Calculated properties

Compound & Space group & System & Functional & Average volume per atom [Å³/atom] & measured \\
\hline
hexagonal WSi$_{2}$ & - & nonmagnetic calculation & DFT (r2SCAN) & 13.3 & WSi2 (I4/mmm): volume 13.48 Å³/atom (diffraction) \\
Ti$_{8}$W$_{3}$N$_{12}$ & C2/m & - & DFT (r2SCAN) & 9.9 & - \\
Th$_{2}$N$_{2}$Te & I4/mmm & - & HSEsol & 21.4 & volume 21.81 Å³/atom (diffraction) \\
MgBe2F6 & C2/c & - & HSEsol & 12.9 & - \\
Mg$_{32}$CrV$_{7}$O$_{40}$ & P4/m & - & r²SCAN+U & 9.5 & - \\
CsGa(SeO$_{4}$)$_{2}$ & R$\bar{3}$ & - & r²SCAN+rVV10 & 15.6 & - \\
Cu2RuCl5 & Cm & - & revTPSS & 21.0 & - \\
Hf$_{5}$PbSnB$_{8}$ & P3m1 & - & DFT (r2SCAN) & 12.7 & - \\
BiBAsO$_{3}$(BO$_{3}$) & P2$_{1}$3 & - & DFT (r2SCAN) & 12.7 & - \\
CsNa2Th4Mg6P6N4F & I4/mmm & - & DFT (r2SCAN) & 20.3 & - \\
Ni5V2O8 & Immm & - & r²SCAN+U & 9.7 & - \\
ScIr$_{5}$As & P4/mmm & - & DFT (r2SCAN) & 15.4 & - \\
SrBeF4 & I41/amd & - & DFT (r2SCAN) & 13.7 & - \\
Ti$_{2}$B$_{16}$ON$_{16}$(BO$_{3}$)$_{2}$ & P$\bar{3}$ & - & DFT (r2SCAN) & 10.9 & - \\
K4CaSi2S6 & C2 & - & hybrid DFT (HSE06) & 26.2 & - \\
ThZrMn$_{18}$Co$_{20}$ & I4/m & - & DFT (r2SCAN) & 12.2 & - \\
NbPd$_{3}$ & Pmmn & - & DFT (r2SCAN) & 15.3 & NbPd3 (I4/mmm): volume 14.90 Å³/atom (diffraction) \\
Y$_{7}$SbI$_{24}$ & R3 & - & r²SCAN+rVV10 & 42.1 & - \\
half-Heusler NbIrSn & - & - & DFT (r2SCAN) & 19.9 & - \\
Cs$_{2}$Rb$_{3}$Na$_{2}$Ag$_{8}$V$_{5}$O$_{20}$ & I$\bar{4}$2m & - & r²SCAN+rVV10 & 15.8 & - \\
Tl4Y7UCl28 & P1 & - & r²SCAN+rVV10 & 27.1 & - \\
CaFe2O4-type CaGa$_{2}$O$_{4}$ & - & - & DFT (r2SCAN) & 10.3 & CaGa2O4 (P21/c): volume 13.29 Å³/atom (diffraction) \\
CuAlSn$_{2}$P$_{4}$ & I$\bar{4}$ & - & DFT (r2SCAN) & 22.0 & - \\
Bi3IrO6 & Ia-3 & - & hybrid DFT (HSE06) & 15.8 & - \\